{"compound": "SnPbSeTe", "space_group": "Cm", "method": "DFT-LDA", "remark": "doubtful: the gap is so narrow that the bands may be crossed or inverted", "calculated lowest direct band-gap energy E_dir [eV]": 0.132}
{"compound": "2H-SiGe", "method": "optB88-vdW", "formation energy per atom [eV/atom]": 0.06}
{"compound": "HfGeO₄", "space_group": "Pnc2, no. 30", "method": "HSE03", "calculated band gap [eV]": 4.47}
{"compound": "B1 TaC", "method": "r²SCAN", "formation energy per atom [eV/atom]": -0.73, "expt.": "formation enthalpy = -35 kcal/mol, or -0.759 eV/atom (298 K)"}
{"compound": "SnSi₇Ge₈", "space_group": "P4̄m2, no. 115", "method": "PW91", "wavenumber of the lowest-lying optical phonon at the Brillouin zone centre (negative if imaginary) [cm-1]": 43.58}
{"compound": "Zn₂AsBr", "space_group": "R3m, no. 160", "system": "ε = +2.25% along [112̄0], all other strain components zero", "method": "DFT-LDA", "average nearest-neighbor distance ⟨dNN⟩ [Å]": 2.398, "minimum first-shell distance around Zn [Å]": 2.314, "first-shell Zn bond distance (max.) [Å]": 2.371}
{"compound": "SrCaPb2S6", "space_group": "I-42m", "method": "PBE+D3(BJ)", "remark": "doubtful", "DOS within ~0.2 eV of EF [states/eV per atom]": 0.071}
{"compound": "Bi2ScAlO6", "space_group": "P4/mmm", "system": "at 4 GPa", "method": "PW91", "calculated lowest direct band-gap energy E_dir [eV]": 1.088}
{"compound": "Ca3In", "space_group": "Fm-3m", "system": "-1% biaxial strain in the (001) plane", "method": "GGA-PBEsol", "mean atomic volume [Å^3/atom]": 31.0}
{"compound": "Cs₂CaV₄O₁₂", "space_group": "P4/mmm, no. 123", "method": "r²SCAN", "largest local spin magnetic moment μ_spin [Bohr magnetons]": 0.000}
{"compound": "Ag3Bi2SbTe6", "space_group": "P-3m1", "method": "SevenNet-l3i5 (machine-learned potential)", "K0 [GPa]": 47}
{"compound": "ZrS₂", "space_group": "P2₁/c, no. 14", "method": "GGA-PBEsol", "smallest separation between any zirconium atom and another atom [Å]": 2.477}
{"compound": "GeTiO₃", "space_group": "P4mm, no. 99", "method": "GGA-PBE", "calculated lowest direct band-gap energy E_dir [eV]": 2.724}
{"compound": "LuBiGa₂O₆", "space_group": "P3̄m1, no. 164", "method": "GGA-PBE", "calculated lowest direct band-gap energy E_dir [eV]": 2.344}
{"compound": "W₂IrPt", "space_group": "Pmm2, no. 25", "system": "biaxial ε∥ = -0.75%, (100) plane", "method": "PET-MAD-S 1.6 (machine-learned potential)", "mean atomic volume [Å^3/atom]": 14.9}
{"compound": "Mg₃F₂Br₄", "space_group": "I4/mmm, no. 139", "method": "DFT-LDA", "formation energy per atom [eV/atom]": -2.19}
{"compound": "PtRuGeSi", "space_group": "P21", "method": "PET-OMat-S (machine-learned potential)", "remark": "without LO-TO splitting", "highest Γ-point phonon frequency [cm-1]": 325}
{"compound": "GaB3N2As2", "space_group": "Pmm2", "method": "optB86b-vdW", "remark": "doubtful: the gap is so narrow that the bands may be inverted", "electron effective mass m* [m₀]": 0.47}
{"compound": "ZrO₂", "space_group": "P4₂/nmc, no. 137", "system": "biaxial ε∥ = -1.5%, (100) plane", "method": "HSE06@PBE", "calculated lowest direct band-gap energy E_dir [eV]": 6.085, "expt.": "ZrO2 (tetragonal, P42/nmc): smallest direct gap = 5.87 eV (film, nanostructure, 5 nm layers in Al2O3 nanolaminate, Al2O3 absorption subtracted, optical transmission and reflection)"}
{"compound": "Cd₅Zn₂SSe₆", "space_group": "R3m, no. 160", "system": "biaxial ε∥ = +1.5%, (101̄0) plane", "method": "GGA-PBEsol", "a [Å]": 4.142, "c-axis lattice parameter [Å]": 73.21, "density ρ [g/cm³]": 5.409, "average nearest-neighbor distance ⟨dNN⟩ [Å]": 2.536, "minimum first-shell distance around S [Å]": 2.529, "first-shell S bond distance (max.) [Å]": 2.555}
{"compound": "CoCr₂O₄", "space_group": "F4̄3m, no. 216", "method": "SCAN", "calculated band gap [eV]": 1.84, "expt.": "CoCr2O4 (Fd-3m): band gap = 2.5 eV (single crystal, 10 K, optical conductivity onset from reflectivity)"}
{"compound": "GeSi₃O₈", "space_group": "P4̄, no. 81", "system": "+1% [100] uniaxial strain", "method": "HSE06@PBE", "calculated lowest direct band-gap energy E_dir [eV]": 7.084}
{"compound": "Sb₂Se₂Te", "space_group": "R3̄m, no. 166", "method": "GW (G₀W₀@PBE)", "calculated lowest direct band-gap energy E_dir [eV]": 0.315}
{"compound": "MgZnO2", "space_group": "P3m1", "system": "+3% biaxial strain in the (0001) plane", "method": "rigid-ion Morse (force field)", "E(ε) − E(0) [meV per atom]": 14.93, "average in-plane stress (tensile positive) [GPa]": 6.534}